## HgSiCSe, two-dimensional (2D) nanosheet, +1.5% biaxial strain in its plane
PET-OMAD-S (machine-learned potential) results
lowest optical phonon at the zone centre (negative if imaginary): 63.49 cm⁻¹

## MoSeTe [P-6m2]
DFT (LDA) results
remark: doubtful
mean electron mass: 0.45 m_e

## BaMoP2O8 [C2/m], +2% biaxial strain in the (001) plane
DFT-PBEsol results
largest spin moment on one atom: 1.657 μB
energy relative to the unstrained cell: 4.118 meV/atom
mean in-plane stress, positive in tension: 2.585 GPa
experiment: BaMoP2O8 (C2/m): ordered moment = 1.42 μB (for Mo, with a calculated covalent form factor, at 1.5 K, by neutron diffraction, on a powder)

## Ag2CuSn [I-4m2]
DFT-PBEsol results
density of states within about 0.2 eV of the Fermi level: 0.260 states/eV per atom

## VMoSeTe3 [P3m1]
DFT (LDA) results
largest spin moment on one atom: 0.593 μB

## Fe4CoPt2Ni [Cm], -2.25% biaxial strain in the (001) plane
DFT-PBEsol results
density of states within about 0.2 eV of the Fermi level: 0.846 states/eV per atom
spin polarisation near the Fermi level: -31.44 %
largest spin moment on one atom: 2.721 μB
energy relative to the unstrained cell: 11.14 meV/atom
mean in-plane stress, positive in tension: -6.937 GPa

## TiMoCN [P3m1], -1.2% biaxial strain in the (10-10) plane
PET-OMAD-S (machine-learned potential) results
volume: 9.8 Å³/atom

## ordered TiGa0.5Al0.5 [P4/mmm], +0.75% biaxial strain in the (001) plane
DFT-PBE results
density of states within about 0.2 eV of the Fermi level: 0.825 states/eV per atom
energy relative to the unstrained cell: 0.803 meV/atom
mean in-plane stress, positive in tension: 1.331 GPa

## ordered Ba0.5Sr0.5HfO3 [Fm-3m], -3.6% biaxial strain in the (001) plane
MACE-MPA-0+D3(BJ) (machine-learned potential) results
volume: 13.6 Å³/atom

## Bi3SbTe6 [R3m], -1.5% biaxial strain in the (0001) plane
r2SCAN+D3(BJ) results
lattice constant a: 4.300 Å
lattice constant c: 63.55 Å
density: 7.414 g/cm³
mean distance to the nearest neighbour: 3.066 Å
shortest distance from Te to its first shell of neighbours: 2.998 Å
longest distance from Te to its first shell of neighbours: 3.240 Å

## PdTaNbS6, two-dimensional (2D) nanosheet
DFT-PBE results
work function: 5.61 eV

## LiCo3Fe3Ge4 [R3m], +0.5% biaxial strain in the (11-20) plane
PET-OMat-S (machine-learned potential) results
volume: 12.7 Å³/atom

## Cs2YAsSe [P-6m2], -1% biaxial strain in the (0001) plane
DFT (LDA) results
energy relative to the unstrained cell: 2.252 meV/atom
mean in-plane stress, positive in tension: -0.868 GPa

## ScSi2TaO8 [I-4]
MACE-MPA-0 (machine-learned potential) results
shear modulus (Hill average): 93.48 GPa
Young's modulus (Hill average): 244.6 GPa
elastic constant C11: 424.7 GPa
elastic constant C12: 171.5 GPa
elastic constant C13: 128.8 GPa
elastic constant C33: 268.9 GPa

## Hg2TeO3 [Pma2], at 1 GPa
HSE06@PBE results
remark: doubtful: the step to a band edge, which was taken from another method's bands, may not hold here
theoretical band gap: 2.70 eV

## ordered GaP0.5Sb0.5 [R3m], -3.6% biaxial strain in the (11-20) plane, other dimensions held
DFT-PBE results
mean distance to the nearest neighbour: 2.419 Å
shortest distance from Ga to its first shell of neighbours: 2.318 Å
longest distance from Ga to its first shell of neighbours: 2.606 Å

## scheelite LaNbO4, at 9 GPa
DFT-PBEsol results
theoretical smallest direct gap: 4.252 eV
experiment: LaNbO4 (monoclinic fergusonite, C2/c) at ambient pressure: band gap = 4.35 eV (powder, UV-vis diffuse reflectance)

## CaInAs [P-62m], on the lattice of CaAgAs
revPBE results
remark: doubtful
density of states at the Fermi level: 0.477 states/eV per atom

## ScGa2AlO6 [R3]
MACE-MPA-0 (machine-learned potential) results
shear modulus (Hill average): 86.71 GPa
Young's modulus (Hill average): 225.5 GPa
elastic constant C11: 343.0 GPa
elastic constant C12: 156.1 GPa
elastic constant C13: 107.8 GPa
elastic constant C33: 282.2 GPa

## ordered In0.5Al0.5P0.5Sb0.5 [P-4m2], -2% uniaxial strain along [100]
SevenNet-l3i5 (machine-learned potential) results
remark: without LO-TO splitting
top optical phonon: 348 cm-1

## ordered Sn0.5Si0.5SSe, two-dimensional (2D) nanosheet, +3% biaxial strain in its plane
HSE06@PBE results
remark: doubtful
ionization energy: 6.84 eV

## ordered Hf0.5Ti0.5N [C2/m]
SevenNet-l3i5 (machine-learned potential) results
remark: without LO-TO splitting
top optical phonon: 620 cm-1

## Sn2OH2 [C2/m]
rev-vdW-DF2 results
lattice constant a: 9.050 Å
lattice constant b: 7.694 Å
lattice constant c: 4.880 Å
density: 5.012 g/cm³
mean distance to the nearest neighbour: 2.003 Å
β of the conventional cell: 94.98 °

## CaGe2 [P63mc], +3% biaxial strain in the (0001) plane
DFT-PBEsol results
lattice constant a: 4.113 Å
lattice constant c: 9.831 Å
density: 4.273 g/cm³
mean distance to the nearest neighbour: 2.726 Å
shortest distance from Ge to its first shell of neighbours: 2.600 Å
longest distance from Ge to its first shell of neighbours: 2.600 Å